First-principles data

HSE06 predicts that LiBSiO₄ [I4̄] has a lattice constant a of 4.397 angstrom, a cell parameter along the c axis of 6.842 angstrom, a density of 2.757 g/cm^3 and an avg. NN distance rNN of 1.570 angstrom. In experiments on LiBSiO4 (I-4), a = 4.399, c = 6.837 Å.
r2SCAN predicts that Pd₅Ru [P6̄2m] (uniaxial strain ε = +3% along [112̄0]) has a lattice constant a of 4.745 angstrom, a cell parameter along the c axis of 4.470 angstrom, a density of 11.83 g/cm^3, an avg. NN distance rNN of 2.693 angstrom, a shortest Pd nearest-neighbour distance of 2.660 angstrom and a largest Pd–ligand distance in the first coordination shell of 2.838 angstrom.
r2SCAN predicts that HfSnO4 [Cmmm] (-3% biaxial strain in the (001) plane) has a lattice constant a of 6.566 angstrom, a lattice parameter b of 6.615 angstrom, a cell parameter along the c axis of 3.268 angstrom, a density of 8.453 g/cm^3, an avg. NN distance rNN of 2.021 angstrom and a shortest Sn nearest-neighbour distance of 2.011 angstrom.
r2SCAN predicts that Pt₁₀RhIr [C2/m] (biaxial ε∥ = +3%, (001) plane) has a lattice constant a of 8.060 angstrom, a lattice parameter b of 8.061 angstrom, a cell parameter along the c axis of 6.016 angstrom, a density of 20.25 g/cm^3, an avg. NN distance rNN of 2.745 angstrom and a shortest Ir nearest-neighbour distance of 2.738 angstrom.
r2SCAN gives Ni₂LiP₂ [I4/mmm] (biaxial ε∥ = +3%, (001) plane) a lattice constant a of 3.851 angstrom, a cell parameter along the c axis of 8.931 angstrom, a density of 4.670 g/cm^3, an avg. NN distance rNN of 2.353 angstrom, a shortest P nearest-neighbour distance of 2.174 angstrom and a largest P–ligand distance in the first coordination shell of 2.241 angstrom. In experiments on unstrained Ni2LiP2 (I4/mmm), a = 3.764, c = 9.202 Å (diffraction).
r2SCAN predicts that CdZnHg2STe3 [Amm2] (-0.8% biaxial strain in the (001) plane) has a lattice constant a of 4.406 angstrom, a lattice parameter b of 8.825 angstrom, a cell parameter along the c axis of 12.71 angstrom, a density of 6.675 g/cm^3, an avg. NN distance rNN of 2.609 angstrom and a shortest Te nearest-neighbour distance of 2.611 angstrom.
HSE06 predicts that AlGa₅P₄As₂ [P3m1] (uniaxial strain ε = -2% along [112̄0]) has a lattice constant a of 3.910 angstrom, a cell parameter along the c axis of 19.54 angstrom, a density of 4.223 g/cm^3, an avg. NN distance rNN of 2.340 angstrom, a shortest Al nearest-neighbour distance of 2.389 angstrom and a largest Al–ligand distance in the first coordination shell of 2.525 angstrom.
r2SCAN gives Al₂Co₃W [P4/mmm] (biaxial ε∥ = -1.5%, (001) plane) a lattice constant a of 2.699 angstrom, a cell parameter along the c axis of 9.495 angstrom, a density of 9.952 g/cm^3, an avg. NN distance rNN of 2.449 angstrom, a shortest Co nearest-neighbour distance of 2.411 angstrom and a largest Co–ligand distance in the first coordination shell of 2.969 angstrom.
r2SCAN gives LiBiOSe [P4/nmm] a lattice constant a of 3.974 angstrom, a cell parameter along the c axis of 9.003 angstrom, a density of 7.263 g/cm^3, an avg. NN distance rNN of 2.435 angstrom, a shortest O nearest-neighbour distance of 2.335 angstrom and a largest O–ligand distance in the first coordination shell of 2.335 angstrom.
r2SCAN predicts that Ag2SiS3 [Cc] (-2% uniaxial strain along [010]) has a lattice constant a of 6.684 angstrom, a lattice parameter b of 12.09 angstrom, a cell parameter along the c axis of 6.486 angstrom, a density of 4.457 g/cm^3, an avg. NN distance rNN of 2.241 angstrom and a shortest Ag nearest-neighbour distance of 2.501 angstrom. When unstrained Ag2SiS3 (monoclinic, P21/c) is measured, the density is 4.3988 g/cm³ (calculated from X-ray cell).
r2SCAN predicts that ordered Sn₀.₄Ge₀.₂Si₀.₄ [R3̄m] (biaxial ε∥ = -1.6%, (0001) plane) has a lattice constant a of 4.115 angstrom, a cell parameter along the c axis of 52.32 angstrom, a density of 4.755 g/cm^3, an avg. NN distance rNN of 2.485 angstrom, a shortest Sn nearest-neighbour distance of 2.576 angstrom and a largest Sn–ligand distance in the first coordination shell of 2.826 angstrom.
r2SCAN gives WPd3 [I4/mmm] (+1% uniaxial strain along [110]) a lattice constant a of 3.865 angstrom, a cell parameter along the c axis of 7.940 angstrom, a density of 14.09 g/cm^3, an avg. NN distance rNN of 2.717 angstrom, a shortest Pd nearest-neighbour distance of 2.717 angstrom and a largest Pd–ligand distance in the first coordination shell of 2.770 angstrom.
r2SCAN+rVV10 predicts that HfMo3Se2Te6 [P3m1] has a lattice constant a of 3.565 angstrom, a cell parameter along the c axis of 27.76 angstrom, a density of 7.552 g/cm^3 and an avg. NN distance rNN of 2.697 angstrom.
r2SCAN+rVV10 gives 2H-MoTe2 [P63/mmc] a lattice constant a of 3.546 angstrom, a cell parameter along the c axis of 14.20 angstrom, a density of 7.538 g/cm^3, an avg. NN distance rNN of 2.724 angstrom, a shortest Mo nearest-neighbour distance of 2.724 angstrom and a largest Mo–ligand distance in the first coordination shell of 2.724 angstrom. When MoTe2 (P63/mmc) is measured, a = 3.518, c = 13.974 Å (2H, literature diffraction data) and the density is 7.7 g/cm³.
r2SCAN predicts that CdZn2Te3 [Cc] (-1.5% biaxial strain in the (001) plane) has a lattice constant a of 7.545 angstrom, a lattice parameter b of 13.10 angstrom, a cell parameter along the c axis of 7.700 angstrom, a density of 5.770 g/cm^3, an avg. NN distance rNN of 2.656 angstrom and a shortest Te nearest-neighbour distance of 2.620 angstrom.
r2SCAN gives Cu₃CrSe₄ [P4̄3m] a lattice constant a of 5.596 angstrom, a density of 5.292 g/cm^3, an avg. NN distance rNN of 2.360 angstrom and an average distance between Se and its 4 nearest neighbours of 2.382 angstrom.